triclinic SrGaB₂S₅O (P1, #1)
functional: DFT (PBEsol)
V/N: 18.6 Å³ per atom

rhombohedral Tl₂CdPbBr₆ (R3, #146)
functional: DFT (PBEsol)
V/N: 34.3 Å³ per atom

orthorhombic Fe₆Al₃VSi₂ (Cmmm, #65)
functional: r2SCAN meta-GGA
V/N: 11.0 Å³ per atom

orthorhombic TiIr (Cmmm, #65)
functional: MACE-MPA-0 (machine-learned potential)
V/N: 14.9 Å³ per atom
observed: TiIr (P4/mmm): volume = 15.21 Å³/atom (diffraction)

SnSe (P21/m)
functional: DFT-LDA
remark: doubtful
V/N: 24.7 Å³ per atom
observed: SnSe (Fm-3m): volume = 27.27 Å³/atom (diffraction)

monoclinic BiSbSe₂Te (P2₁/m, #11)
functional: r²SCAN+rVV10
V/N: 30.1 Å³ per atom

monoclinic FeCo₃Pt₂ (P2/m, #10)
functional: r2SCAN meta-GGA
V/N: 12.7 Å³ per atom

rhombohedral SrPbO₃ (R-3, #148)
functional: DFT-LDA
V/N: 15.6 Å³ per atom
observed: SrPbO3 (Pnma): volume = 14.54 Å³/atom (diffraction)

rocksalt LiCl (Fm-3m, #225)
functional: PET-OMAD-S (machine-learned potential)
V/N: 16.2 Å³ per atom
observed: volume = 17.00 Å³/atom (diffraction)

monoclinic ZnHg₃SSeTe₂ (Cm, #8)
functional: HSE06 hybrid DFT
V/N: 29.7 Å³ per atom

trigonal Na₂TeI₆ (P-31m, #162)
functional: optB88-vdW
V/N: 39.2 Å³ per atom

tetragonal BaMgAsBr (P4/nmm, #129)
functional: PET-OMAD-S (machine-learned potential)
V/N: 28.5 Å³ per atom

monoclinic CaZnSi (C2/m, #12)
functional: N12
V/N: 18.5 Å³ per atom

monoclinic K₃Cu₂AgC₆ (C2/m, #12)
functional: DFT (PBEsol)
remark: doubtful: it relaxed to a cell whose proportions differ from the given one's by over 8%
V/N: 22.4 Å³ per atom

cubic AlSb (F-43m, #216), -2% uniaxial strain along [111]
functional: DFT (PBEsol)
V/N: 29.0 Å³ per atom
observed: unstrained AlSb (F-43m): volume = 28.86 Å³/atom (diffraction)

monoclinic W₄Nb₃Mo (Cm, #8)
functional: HSE06 hybrid DFT
V/N: 16.3 Å³ per atom